A nanosheet of Hf2SSe3 [No. 12] (3-layer stack) was studied in HSE06@PBE, where its calculated min. direct gap equals 1.338 eV. In the lab, bulk Hf2SSe3 (alloy, P-3m1) shows a band gap of 1.35 eV (300 K, optical absorption edge).